cubic BaCl2 (Fm-3m) by DD-RSH-CAM with spin-orbit coupling -> calculated E_g 8.86 eV
trigonal palladium metaarsenate (PdAs2O6) (P-31m, No. 162) by HSE06 -> calculated E_g 3.50 eV
tetragonal Nb5Fe3 (I4/mcm, No. 140) by r2SCAN -> calculated E_g 0.00 eV
trigonal BaIr2O6 (P-31m, No. 162) by HSE06 -> calculated E_g 1.38 eV
tetragonal Y2NiSiO6 (I-42d, No. 122) by r²SCAN+U -> calculated E_g 4.12 eV
wurtzite cadmium oxide (P6_3mc, No. 186) by HSE06 -> calculated E_g 1.11 eV [experiment: CdO (Fm-3m): optical gap 2.5 eV]
trigonal CaMgMnP2 (P3m1, No. 156) by HSE06 -> calculated E_g 1.72 eV
Ge2S4F (C2221) by r²SCAN+rVV10 -> calculated E_g 0.87 eV
tetragonal MoNiIrSi2 (I4/mmm, No. 139) by r2SCAN -> calculated E_g 0.00 eV
triclinic Ag3GaSnO5 (P-1, No. 2), ISPIN = 1 by r²SCAN+rVV10 -> calculated E_g 0.57 eV
monoclinic Cu4WO5 (Cm, No. 8) by r2SCAN -> calculated E_g 0.66 eV
MgFeInO4 (R3m) by r²SCAN+U -> calculated E_g 1.85 eV
tetragonal magnesium telluride (MgTe) (I4_1md, No. 109) by HSE06 -> calculated E_g 1.93 eV [experiment: MgTe (zincblende, F-43m): band gap 3.4 eV (direct, low temperature)]
rhombohedral tellurium trioxide (TeO3) (R-3c, No. 167) by HSE06 -> calculated E_g 2.93 eV [experiment: band gap 3.25 eV (VF3-type rhombohedral (phase I, beta-TeO3), powder)]
orthorhombic Rb2TlBi2F10 (Pmmm, No. 47) by r2SCAN -> calculated E_g 2.41 eV
Sr7Sc6TiO18 (R-3) by HSE06 -> calculated E_g 4.89 eV
monoclinic V(AsO4)F (C2/c, No. 15) by r²SCAN+U+rVV10 -> calculated E_g 1.39 eV
trigonal CsLi3Ti2F12 (P312, No. 149) by HSE06 -> calculated E_g 6.57 eV
orthorhombic SrMn2P2 (Pnma, No. 62) by HSE06 -> calculated E_g 1.68 eV
KGaTe2 (I213) by HSE06 -> calculated E_g 1.47 eV
rhombohedral Zn5Se4S (R3m, No. 160) by HSE06 -> calculated E_g 2.50 eV [experiment: ZnS0.2Se0.8 (P63mc): band gap 2.84 eV (nanostructure, UV-vis absorption edge)]
monoclinic BiIn2Se5 (C2/m, No. 12), ISPIN = 1 by r²SCAN+rVV10 -> calculated E_g 0.74 eV
cubic aluminum azide (Al(N3)3) (Pm-3m, No. 221) by GW (G0W0@HSE06) -> calculated E_g 7.23 eV
triclinic CrWF7 (P-1, No. 2) by r²SCAN+U+rVV10 -> calculated E_g 1.59 eV
cubic ScCuSn (F-43m, No. 216) by HSE06 -> calculated E_g 0.00 eV
monoclinic FeRuO4 (P2_1/c, No. 14) by HSE06 -> calculated E_g 1.62 eV
Ca9C2Sb2Te (P-3m1) by r2SCAN -> calculated E_g 0.26 eV
ScZr2NbFe8 (R3m) by r²SCAN+rVV10 -> calculated E_g 0.00 eV
BaVRuH6 (Cc) by r²SCANh -> calculated E_g 1.87 eV
orthorhombic AgPbSnSbTe4 (Pmmm, No. 47) by r2SCAN -> calculated E_g 0.00 eV
rhombohedral HgCdTe2 (R3m, No. 160) by r²SCAN+rVV10 -> calculated E_g 0.17 eV
SrCo2O4 (Pmmn), no spin by r²SCAN+U -> calculated E_g 2.71 eV